Computed values

At the DFT-PBEsol level, AlLa3O (space group Pm-3m, No. 221) (+1.12% [110]/[001] shear strain) shows a resistivity ρ at 300 K of 20.2 μΩ cm.
At the DFT-PBEsol level, AgTeF6 (space group Fm-3m, No. 225) shows a resistivity ρ at 300 K of 160.3 μΩ cm.
At the DFT-r2SCAN level, MgSc2Si2 (space group P4/mbm, No. 127) (constrained to the Sc2AlSi2 lattice) shows a resistivity ρ at 300 K of 25.1 μΩ cm.
At the DFT-PBEsol level, Zn3CaGe (space group P4mm, No. 99) shows a resistivity ρ at 300 K of 15.1 μΩ cm.
At the DFT-PBEsol level, BaAu2In (space group R-3m) shows a resistivity ρ at 300 K of 26.5 μΩ cm.
In experiments on unstrained Ni2LuB2C (I4/mmm), the resistivity is 47 μΩ cm (single crystal, 300 K). According to DFT-PBEsol, Ni2LuB2C (space group I4/mmm, No. 139) (uniaxially strained by +1.5% along [001], zero transverse strain) has a resistivity ρ at 300 K of 40.6 μΩ cm.
At the DFT-PBEsol level, VTa2CN2 (space group Ama2, No. 40) shows a resistivity ρ at 300 K of 29.3 μΩ cm.
According to DFT-PBEsol, ZrPd5As (space group P4/mmm) has a resistivity ρ at 300 K of 28.4 μΩ cm.